Simulation summary

[r²SCAN] HfZrTaTiO8 [P2]: volume per atom = 13.4 Å^3/atom
[vdW-DF3-opt2] HP3-silicon disulfide: volume per atom = 21.5 Å^3/atom; vs lab value: volume 21.34 Å³/atom (diffraction)
[PET-OMAD-S (machine-learned potential)] CdGa4Sb4S [Cm]: volume per atom = 27.8 Å^3/atom
[r²SCAN] Tl2VCl3F3 [Fmm2]: volume per atom = 22.8 Å^3/atom
[HSE] Li3TaNb2Co3Al3 [Imm2]: volume per atom = 12.7 Å^3/atom
[MS1] NbV2Ir5 [Amm2]: volume per atom = 14.0 Å^3/atom
[HSE] V6CrRu5 [Immm]: volume per atom = 12.9 Å^3/atom
[r²SCAN] Ti3Ir2Pd [P4/mmm]: volume per atom = 15.1 Å^3/atom